Fe_Mn in Ga2ZnMn (space group P4/mmm, no. 123) (1 out of 8) was studied in PBEsol+DMFT, where its largest lasting moment of a d shell in the paramagnet equals 2.616 μB and its largest instantaneous moment of a d shell equals 2.970 μB. Within HLE16, Bi substituting for Cd in wurtzite CdSe (space group P63mc) (1 in 18) is found to have a computed widest gap near the Fermi level of 1.846 eV and a computed gap between filled and empty levels of 0.000 eV. Experiment gives undoped CdSe (hexagonal, P63mc) a band gap of 1.75 eV (293 K). Within r2SCAN meta-GGA, neutral V_Te (next to 2 Bi, 3 Na and 1 Sb) in BiNa2SbTe4 (space group P2/m, no. 10) (32-atom supercell, elemental reference states) is found to have a formation energy of 2.02 eV. Within HSE06 hybrid DFT, the AlAg2Mn2S6 (010) surface (space group C2/m, no. 12) (film thickness 5.1 Å) (remark: doubtful: it includes the strain energy of another functional's geometry) is found to have a surface energy of 0.42 J/m2. the Al2Au2Y (100) surface (space group I4/mmm, no. 139) (film thickness 4.1 Å) was studied in HSE06 hybrid DFT, where its computed band gap equals 0.00 eV. Li2AgAsSe3S (space group Cm) was studied in WC, where its computed band gap equals 0.84 eV. Within HSE06 hybrid DFT, a neutral Hg vacancy in CdHgSeTe (space group R3m) (28-atom cell) is found to have a computed widest gap near the Fermi level of 0.712 eV and a computed gap between filled and empty levels of 0.000 eV. Within PET-OMAD-S (machine-learned potential), Be substituting for Al (site 4 of 5) in Ga3Al5P2As6 (space group R3m) (1 in 15) is found to have a substitution energy of 0.86 eV. Within DFT (PBEsol), Mn substituting for V in C15 TaV2 (space group Fd-3m) (1 in 16) is found to have a density of states within about 0.4 eV of the Fermi level of 1.149 states/eV per atom. Within r2SCAN meta-GGA, Ti2LaO6 (space group I-42m, no. 121) is found to have a volume of 12.8 Å³/atom. Hf3ZrN2 (space group C2/m) was studied in SOGGA, where its density of states within about 0.4 eV of the Fermi level equals 0.696 states/eV per atom. Within r2SCAN+SOC, InHf4MgN2 (space group P-6m2, no. 187) is found to have a computed band gap of 0.00 eV. WAs (space group Cmcm, no. 63) was studied in DFT (PBEsol), where its formation energy equals 0.11 eV/atom. Within rVV10, neutral Vac_S (site 2 of 5) in VMo3S5Se3 (space group P3m1, no. 156) (36-atom supercell, elemental reference states) is found to have a formation energy of 3.18 eV. Within r2SCAN meta-GGA, GdF3 (space group Pnma) is found to have a net magnetic moment of 1.75 μB/atom. In the lab, it shows a saturation moment per atom of 1.75 μB (powder, 2 K, VSM magnetometry). The (11-20) surface of In3GaAs4 (space group P3m1) (8.4 Å film) was studied in HISS+SOC, where its computed band gap equals 1.94 eV. When bulk In3GaAs4 (alloy, F-43m) is measured, the band gap is 0.57 eV (13 K, photoluminescence). Neutral P_Mn (site 2 of 2) in ordered MnP0.5As0.5 (space group Pmn21, no. 31) (32-atom supercell) was studied in DFT-LDA, where its density of states within about 0.4 eV of the Fermi level equals 0.616 states/eV per atom, its spin polarisation near the Fermi level equals -34.08 %, its net spin moment of the cell equals 18.16 μB and its largest spin moment on one atom equals 2.201 μB. HgTlLiTe2 (space group C2/m, no. 12) was studied in DFT (PBEsol) (remark: without LO-TO splitting), where its highest zone-center phonon frequency equals 308 cm-1. Within DFT (PBEsol), the Nb2BAs (11-20) surface (space group P63/mmc, no. 194) (film thickness 8.4 Å) is found to have a surface energy of 2.92 J/m2. Within r2SCAN meta-GGA, the Ni2Zr2Sb (101) surface (space group P4/mbm, no. 127) (film thickness 9.6 Å) is found to have a density of states within about 0.2 eV of the Fermi level of 0.645 states/eV per atom. Within r2SCAN meta-GGA, neutral Mg_Nb in IrRuNbMg (space group F-43m, no. 216) (32-atom supercell) is found to have a mean outward shift of the defect site's first shell of neighbours of 0.041 Å and a largest shift of a host atom of 0.043 Å. Neutral Pd_Zr in Al3PdCo2Zr3 (space group P31m, no. 157) (27-atom supercell) was studied in DFT-LDA, where its density of states within about 0.4 eV of the Fermi level equals 0.676 states/eV per atom. Neutral Cd_i in Zn3CdCsAs3 (space group Pmm2, no. 25) (32-atom supercell) was studied in optPBE-vdW, where its computed gap between filled and empty levels equals 0.000 eV. Neutral V_Ni (site 4 of 4) in Al6Ni4CoRh (space group Pmm2, no. 25) (24-atom supercell) was studied in HSE06 hybrid DFT, where its density of states within about 0.4 eV of the Fermi level equals 0.237 states/eV per atom, its spin polarisation near the Fermi level equals 8.00 % and its largest spin moment on one atom equals 1.457 μB.